Simulation summary

Ga6AsP5 (C222) | DFT-HSE06 | computed bandgap: 2.16 eV
Sc3Au2In (P4/mmm) | LDA+SOC | computed bandgap: 0.00 eV
C10H4Br2N4S4 (P21/c), at 2 GPa | r2SCAN+D3(BJ) | computed bandgap: 1.35 eV
SbAsTe3 (P21/m) | DFT-HSE06 | computed bandgap: 0.57 eV
Ga2Ge2Te7 (C2/m) | DFT-r2SCAN | computed bandgap: 0.00 eV
Pd2Si (P-62m), -1% biaxial strain in the (11-20) plane | DFT-HSE06 | computed bandgap: 0.00 eV [measured: unstrained Pd2Si (P-62m): band gap 0 eV (a metal, no gap)]
LuMn2Sn2 (I4/mmm), (100) biaxial strain, ε = -3% | DFT-HSE06 (remark: not the ground state) | computed bandgap: 0.00 eV
PtIrCu2Al2 (Fmm2) | r2SCAN+SOC | computed bandgap: 0.00 eV
molybdic oxide (Cmcm), uniaxial ε_[100] = +2%, ε_⊥ = 0 | DFT-HSE06 | computed bandgap: 1.09 eV [measured: unstrained MoO3 (orthorhombic, Pnma): band gap 3.03 eV (powder, UV-vis diffuse reflectance)]
CuAgC4N6 (Amm2), (001) biaxial strain, ε = +2% | DFT-HSE06 | computed bandgap: 3.66 eV
Si4CSn3 (Pmm2), (001) biaxial strain, ε = -1% | DFT-HSE06 | computed bandgap: 0.00 eV
Ag2GeSTe2 (Cmc21) | TASK | computed bandgap: 0.49 eV
CdHgZn4Se6 (P3m1) | B1WC | computed bandgap: 1.09 eV
LaScRh2Te2 (P-4m2) | SCAN0 | computed bandgap: 1.55 eV
V6PdGa (Pm-3), at the lattice parameters of Cr6PdGa | TM | computed bandgap: 0.00 eV
Ag3ClI2 (Imm2) | DFT-HSE06 | computed bandgap: 2.44 eV